{"formula": "AgCuO", "sg": "Cmcm, #63", "xc": "GLLB-SC", "mean electron effective mass [m_e]": 2.02}
{"formula": "GaP", "sg": "R-3m, #166", "xc": "MS2", "formation energy [eV/atom]": -0.28, "expt.": "GaP (sphalerite, F-43m): formation enthalpy = -24.8 kcal/mol (298 K, from cell with red phosphorus, emf)"}
{"formula": "CuMnNi2", "sg": "Cmmm, #65", "case": "+1% uniaxial strain along [100]", "xc": "DFT-LDA", "volume [Å³/atom]": 10.6}
{"formula": "Se2Te2TiW", "sg": "P-6m2, #187", "xc": "r2SCAN+D3(BJ)", "volume [Å³/atom]": 23.6}
{"formula": "Co2Fe3Ni", "sg": "Cmmm, #65", "case": "+1.5% uniaxial strain along [100]", "xc": "DFT (PBEsol)", "net magnetic moment [μB/atom]": 2.02}
{"formula": "MgN2Pb", "sg": "P3m1, #156", "case": "at 12 GPa", "xc": "DFT (PBEsol)", "lattice constant a [Å]": 3.417, "lattice constant c [Å]": 5.506, "density [g/cm³]": 7.740, "mean distance to the nearest neighbour [Å]": 2.044, "mean distance from the Pb site to its 4 nearest neighbours [Å]": 2.144}
{"formula": "CdPbTe2", "sg": "R-3m, #166", "xc": "DFT (PBE)", "shear modulus (Hill average) [GPa]": 17.41, "Young's modulus (Hill average) [GPa]": 45.96, "elastic constant C11 [GPa]": 65.09, "elastic constant C12 [GPa]": 30.79, "elastic constant C13 [GPa]": 32.24, "elastic constant C33 [GPa]": 61.82}
{"formula": "Ge2SbV", "sg": "R3m, #160", "xc": "PET-OMAD-S (machine-learned potential)", "volume [Å³/atom]": 19.1}
{"formula": "ordered Sn0.25Ge0.75", "sg": "P-4m2, #115", "case": "-1% biaxial strain in the (100) plane", "xc": "PET-OMAD-S (machine-learned potential)", "volume [Å³/atom]": 25.3}
{"formula": "AlTi", "sg": "P3m1, #156", "xc": "DFT (PBE)", "formation energy [eV/atom]": -0.10, "expt.": "AlTi (γ, P4/mmm): formation enthalpy = -75.32 kJ/mol (300 K)"}
{"formula": "Cu2NbTi", "sg": "Pmm2, #25", "xc": "r2SCAN meta-GGA", "density of states within about 0.2 eV of the Fermi level [states/eV per atom]": 0.682, "mean Fermi velocity [10⁵ m/s]": 3.943}
{"formula": "ordered GaP0.25As0.5Sb0.25", "sg": "Pm, #6", "xc": "DFT (PBEsol)", "lowest optical phonon at the zone centre (negative if imaginary) [cm⁻¹]": 46.24}
{"formula": "Ga2PAs", "sg": "P3m1", "case": "on the lattice of Al2PAs", "xc": "DFT (PBEsol)", "remark": "doubtful", "mean electronic relative permittivity": 11.83}
{"formula": "TeZr", "sg": "P-6m2, #187", "xc": "r2SCAN meta-GGA", "calculated band gap [eV]": 0.00}
{"formula": "ClO4Tl", "sg": "F-43m, #216", "case": "+1.5% biaxial strain in the (001) plane", "xc": "DFT (PBE)", "density [g/cm³]": 4.184, "mean distance to the nearest neighbour [Å]": 1.764, "shortest distance from O to its first shell of neighbours [Å]": 1.472, "longest distance from O to its first shell of neighbours [Å]": 1.472, "strain normal to the (001) plane [%]": -1.490, "expt.": "unstrained ClO4Tl (orthorhombic, Pnma): density = 4.89 g/cm³"}
{"formula": "NbS8W3", "sg": "Pmm2, #25", "xc": "optB88-vdW", "formation energy [eV/atom]": -1.09}
{"formula": "ordered In0.75Al0.25P0.5As0.5", "sg": "Cm, #8", "case": "+4.5% biaxial strain in the (100) plane, other dimensions held", "xc": "CHGNet 0.3.0 (machine-learned potential)", "energy relative to the unstrained cell [meV/atom]": 30.98, "mean in-plane stress, positive in tension [GPa]": 4.018}
{"formula": "BaEu3I8", "sg": "I4/mmm, #139", "xc": "PBE+U", "net magnetic moment [μB/atom]": 1.75}
{"formula": "ordered Hf0.25Zr0.25Ti0.5S2", "sg": "Pmm2, #25", "xc": "DFT (PBEsol)", "hole mass (harmonic mean over directions) [m_e]": 0.320}
{"formula": "CuNiS2Se2", "sg": "P2/m, #10", "xc": "PET-OMat-S (machine-learned potential)", "volume [Å³/atom]": 17.6}
{"formula": "Al4CoNi3", "sg": "P4/mmm, #123", "case": "+1.5% biaxial strain in the (001) plane", "xc": "DFT (PBEsol)", "lattice constant a [Å]": 4.099, "lattice constant c [Å]": 5.595, "density [g/cm³]": 6.056, "mean distance to the nearest neighbour [Å]": 2.479, "shortest distance from Co to its first shell of neighbours [Å]": 2.476, "longest distance from Co to its first shell of neighbours [Å]": 2.476}
{"formula": "GeSi11", "sg": "Cm, #8", "xc": "GFN1-xTB (tight binding)", "remark": "without LO-TO splitting", "highest zone-center phonon frequency [cm-1]": 442}
{"formula": "FPZn2", "sg": "P-6m2, #187", "xc": "DFT-LDA", "formation energy [eV/atom]": -0.91}
{"formula": "SrMgZnN2", "sg": "P2/c", "xc": "r2SCAN meta-GGA", "mean electron effective mass [m_e]": 0.17}
{"formula": "brookite (O2Ti)", "case": "+1% biaxial strain in the (001) plane", "xc": "DFT (PBEsol)", "hole mass (harmonic mean over directions) [m_e]": 1.495, "expt.": "unstrained O2Ti (anatase, I41/amd): hole mass = 0.8 m_e"}
{"formula": "NbP", "sg": "Fm-3m, #225", "xc": "DFT (PBE)", "bulk modulus [GPa]": 171, "expt.": "NbP (I41md): bulk modulus = 207 GPa (synchrotron XRD in a diamond anvil cell)"}
{"formula": "SSe", "sg": "P2, #3", "case": "at 4.5 GPa", "xc": "PBE+D3(BJ)", "remark": "doubtful", "shortest distance from S to its first shell of neighbours [Å]": 2.106}
{"formula": "InGaN2", "sg": "Pmc21", "xc": "DFT (PBEsol)", "lattice constant a [Å]": 3.339, "lattice constant b [Å]": 5.844, "lattice constant c [Å]": 5.450, "density [g/cm³]": 6.638, "mean distance to the nearest neighbour [Å]": 1.998, "shortest distance from N to its first shell of neighbours [Å]": 1.940}
{"formula": "Ag2AlLi", "sg": "Fm-3m, #225", "xc": "DFT-LDA", "density of states within about 0.4 eV of the Fermi level [states/eV per atom]": 0.251}
{"formula": "Pt3S2Se8Zr2", "sg": "P-3m1, #164", "xc": "GFN1-xTB (tight binding)", "remark": "doubtful: it relaxed to a cell whose proportions differ from the given one's by over 8%", "density of states within about 0.4 eV of the Fermi level [states/eV per atom]": 0.536}
{"formula": "Ta3NbS8", "sg": "Pmm2", "case": "+1% biaxial strain in the (010) plane", "xc": "PBE+D3(BJ)", "energy relative to the unstrained cell [meV/atom]": 2.575, "mean in-plane stress, positive in tension [GPa]": 2.504}
{"formula": "B6La", "sg": "Pm-3m, #221", "xc": "DFT-LDA", "remark": "without LO-TO splitting", "highest zone-center phonon frequency [cm-1]": 1291, "expt.": "highest zone-centre phonon = 1258 cm⁻¹ (single crystal, A1g mode, highest of the Raman-active modes, Raman scattering)"}